Task: estimate the DFT (r2SCAN) result for AgUVO₆ (P2₁/c).
Answer: volume per atom 14.6 Å^3/atom
Experiment gives it a volume of 14.01 Å³/atom (diffraction).

Q: What does r²SCAN+U give for NaSr₃CoO₆ (R3̄c)?
A: The average net Bader charge per Na atom is 0.85 e, the average net Bader charge per Sr atom is 1.59 e, the average net Bader charge per Co atom is 1.73 e and the average net Bader charge per O atom is -1.22 e.